hybrid DFT (HSE06) gives SrCoSeO6 (P312) a largest spin moment on one atom of 0.525 μB. DFT (PBEsol) gives the (010) surface of Sr2InReO6 (P21/c) (11.5 Å film) a largest spin moment on one atom of 1.168 μB. DFT (r2SCAN) predicts that KH3Cu2S2O10 (C2/m) has a largest spin moment on one atom of 0.726 μB. DFT (PBEsol) gives the (010) surface of TlFeBr3 (Pnma) (5.7 Å film) a largest spin moment on one atom of 3.471 μB. hybrid DFT (HSE06) predicts that the sodium holmium sulfide NaHoS2 (R-3m) (remark: not the ground state) has a largest spin moment on one atom of 3.954 μB. SOGGA gives the cesium manganese bromide CsMnBr3 (P63/mmc) (remark: not the ground state) a largest spin moment on one atom of 4.366 μB. As measured, it has an ordered moment of 3.3 μB (for Mn, extrapolated to 0 K, by neutron scattering). DFT (r2SCAN) predicts that a neutral F-site vacancy in lithium strontium chromium fluoride LiSrCrF6 (P312) (cell size N_atoms = 27) (remark: doubtful: two programs disagree under PBEsol) has a largest spin moment on one atom of 3.581 μB. r²SCAN+D3(BJ) gives the (010) surface of MgLa2IrO6 (P21/c) (11.2 Å film) a largest spin moment on one atom of 0.526 μB. hybrid DFT (HSE06) predicts that the (100) surface of titanium vanadium oxide TiVO4 (Pmma) (film thickness 3.8 Å) (remark: doubtful: the result may have an error that comes from the set-up or the analysis) has a largest spin moment on one atom of 0.811 μB. r²SCAN+D3(BJ)-ATM predicts that a neutral Br-site vacancy in NbOBrI2 (C2) (cell size N_atoms = 30) (remark: doubtful: differences from other cells or methods may come from unequal k-meshes, smearings or other settings) has a largest spin moment on one atom of 0.268 μB. HISS predicts that an ultrathin sheet of lead manganese bromide PbMnBr4 (P2/m) (2 monolayers) has a largest spin moment on one atom of 4.717 μB. DFT (PBEsol) predicts that the yttrium holmium cesium selenide YHo2Cs3Se6 (C2/m) (remark: not the ground state; doubtful: the cells may be in different spin or electronic states, so their differences needn't come from the stated change) has a largest spin moment on one atom of 3.787 μB and an energy of mixing from HoCsSe2 and YCsSe2 in the R-3m structure of 0.985 meV/atom. B1WC gives CuMgP2O7 (C2/c) a largest spin moment on one atom of 0.757 μB. hybrid DFT (HSE06) predicts that an ultrathin sheet of chromium manganese selenide CrMnSe4 has a largest spin moment on one atom of 3.626 μB. MVS gives the potassium sodium iron oxide K3NaFe2O8 (P-3m1) a largest spin moment on one atom of 1.572 μB. HSEsol predicts that PuOBr(100) (P4/nmm) (film thickness 8.1 Å) has a largest spin moment on one atom of 4.325 μB. HSEsol predicts that Mn3TeO8 (P2) has a largest spin moment on one atom of 3.529 μB. DFT (r2SCAN) predicts that the rubidium nickel oxide Rb3NiO2 (P42/mnm) has a largest spin moment on one atom of 0.847 μB. DFT-LDA gives the (100) surface of CoGaGe (P4/nmm) (3.9 Å film) (remark: doubtful) a largest spin moment on one atom of 0.000 μB. optPBE-vdW predicts that the (11-20) surface of yttrium vanadium nitride YVN2 (P63/mmc) (film thickness 7.7 Å) has a largest spin moment on one atom of 0.503 μB. DFT (PBEsol) gives the tungsten molybdenum vanadium telluride W2MoVTe8 (P3m1) (remark: doubtful: the moment doesn't fit the electron count, so bands are partly filled on this k-mesh) a largest spin moment on one atom of 1.201 μB. DFT (PBEsol) predicts that CrSbSe (P213) has a largest spin moment on one atom of 2.891 μB. HISS predicts that a neutral Ti-site vacancy in titanium tantalum oxide TiTaO4 (P21/c) (cell size N_atoms = 36) (remark: doubtful: the run may have ended in a false, metastable or unconverged electronic or spin state) has a largest spin moment on one atom of 0.721 μB. DFT (PBEsol) gives the (11-20) surface of sodium neodymium selenide NaNdSe2 (R-3m) (film thickness 4.2 Å) a largest spin moment on one atom of 3.054 μB.